Q: What does PBEsol give for RbCl3 (space group No. 166) (remark: doubtful)?
A: The directionally averaged hole effective mass (harmonic mean) is 2.178 m₀.

Q: What does PET-OMAD-S (machine-learned potential) give for LaPt2Al (space group No. 166) (remark: without LO-TO splitting)?
A: The top zone-centre optical mode is 309 cm^-1.

Q: What does PBEsol give for CaIn3Zn (space group No. 107) (remark: without LO-TO splitting)?
A: The top zone-centre optical mode is 217 cm^-1.

Task: estimate the PBEsol result for Li2ZnCdIn2Se6 (space group No. 1).
Answer: m_e* 0.14 m₀

Task: estimate the LDA result for fcc calcium (space group No. 225) (under uniaxial strain of +1.5% in the [111] direction).
Answer: product of resistivity and electron mean free path in the ab plane 12.99 10⁻¹⁶ Ω m², (ρλ)_c 14.95 10⁻¹⁶ Ω m², energy relative to the unstrained structure 0.745 meV atom⁻¹ and axial stress under uniaxial loading (tensile positive) 0.516 GPa

Task: estimate the HSE06 result for CaAl2C2 (space group P-3m1).
Answer: calculated direct band gap 2.787 eV

Task: estimate the SCAN+rVV10 result for Ti5Mo4Al (space group No. 123) (remark: doubtful: it includes the strain energy of another functional's geometry).
Answer: ΔH_f -0.16 eV atom⁻¹

Q: What does PBEsol give for ordered Na0.25Li0.75Br (space group No. 221)?
A: The V/N is 21.6 Å³/atom.

Q: What does r2SCAN give for thiogallate-type cadmium thioaluminate?
A: The ΔH_f is -1.18 eV atom⁻¹.

Q: What does HSE06 give for AlB2N3 (space group Imm2) (at 2 GPa)?
A: The calculated band gap E_g is 4.48 eV.

Task: estimate the HISS result for YCuMnGe2 (space group No. 119) (uniaxially strained by +1.5% along [110], zero transverse strain).
Answer: net magnetic moment μ 0.82 Bohr magnetons per atom

Q: What does r2SCAN+D4 give for Cs2TeSOF4 (space group No. 8) (remark: doubtful: it includes the strain energy of another functional's geometry)?
A: The ΔH_f is -2.06 eV atom⁻¹.

Task: estimate the HSE06 result for Al3GaP2As2 (space group No. 38) (under uniaxial strain of -1.6% in the [100] direction).
Answer: calculated band gap E_g 1.79 eV

Task: estimate the PET-MAD-S 1.6 (machine-learned potential) result for Ga5C3N (space group P63mc).
Answer: lowest ω_opt(Γ) (< 0 if imaginary) 51.31 cm^-1

Q: What does r2SCAN+rVV10 give for thortveitite (scandium disilicate)?
A: The V/N is 11.4 Å³/atom.
Experimentally, Sc2Si2O7 (C2/m) has a volume of 11.47 Å³/atom (diffraction).

Task: estimate the r2SCAN result for Sn9Si (space group R3m) (+3% biaxial strain in the (0001) plane).
Answer: lowest ω_opt(Γ) (< 0 if imaginary) 28.17 cm^-1

Task: estimate the r2SCAN result for NbPdAl (space group No. 107).
Answer: near-Fermi-level density of states (DOS, window half-width ≈ 0.2 eV) 0.324 states/eV per atom, mean Fermi speed 5.285 10⁵ m/s, isotropically averaged Drude plasma energy 4.229 eV, free-carrier plasma energy in the ab plane 4.499 eV, free-carrier plasma energy in the c direction 3.628 eV and directionally averaged resistivity–mean free path product 16.81 10⁻¹⁶ Ω m²

Q: What does MS0 give for AgPdAu6 (space group No. 139) (remark: doubtful)?
A: The near-Fermi-level density of states (DOS, window half-width ≈ 0.2 eV) is 0.319 states/eV per atom.

Q: What does r2SCAN give for CsRbK2Au2Sb2 (space group No. 6) ((001) plane strained biaxially by -1%) (remark: doubtful)?
A: The ⟨ε_∞⟩ is 6.584 and the polarization-averaged long-wavelength refractive index is 2.566.

Task: estimate the EAM (force field) result for W5Mo4 (space group No. 139) ((100) plane strained biaxially by -2%).
Answer: V/N 15.5 Å³/atom

Task: estimate the rVV10 result for Zr2SnSe6 (space group P-3m1).
Answer: lowest ω_opt(Γ) (< 0 if imaginary) 19.28 cm^-1

Task: estimate the PBEsol result for Sc2RuGa (space group No. 123) (at p = 1.5 GPa).
Answer: V/N 16.9 Å³/atom

Task: estimate the r2SCAN result for InAl2B2As5 (space group R3m) (+2.25% shear strain between [11-20] and [0001]).
Answer: avg. NN distance r_NN 2.259 angstrom, shortest bond length from As to its first coordination sphere 2.074 angstrom and distance from As to its farthest first-shell neighbor 2.530 angstrom

Task: estimate the r2SCAN+rVV10 result for Lu2N (space group P-3m1).
Answer: ΔH_f -1.31 eV atom⁻¹

Q: What does PBEsol give for Au2AgGa2 (space group No. 164)?
A: The near-Fermi-level density of states (DOS, window half-width ≈ 0.2 eV) is 0.281 states/eV per atom.

Task: estimate the HSE06 result for V2WC2 (space group No. 160) (remark: without LO-TO splitting).
Answer: top zone-centre optical mode 733 cm^-1

Task: estimate the r2SCAN result for MgZr3P (space group No. 221).
Answer: lowest ω_opt(Γ) (< 0 if imaginary) 60.68 cm^-1

Task: estimate the TASK result for ScGa2Al2N5 (space group No. 160) (under biaxial strain of +1% in the (0001) plane, other dimensions fixed).
Answer: calculated band gap E_g 3.69 eV

Q: What does PET-OMat-S (machine-learned potential) give for In4AlAs5 (space group I-4m2)?
A: The V/N is 28.3 Å³/atom.

Q: What does PBEsol give for Sc2InAlN4 (space group No. 160)?
A: The θ_D^el is 738.4 K.

Task: estimate the HSE06 result for CdTi2C (space group No. 160).
Answer: lowest ω_opt(Γ) (< 0 if imaginary) 84.42 cm^-1

Task: estimate the PBEsol result for MgHfRhGa (space group F-43m).
Answer: lowest ω_opt(Γ) (< 0 if imaginary) 103.3 cm^-1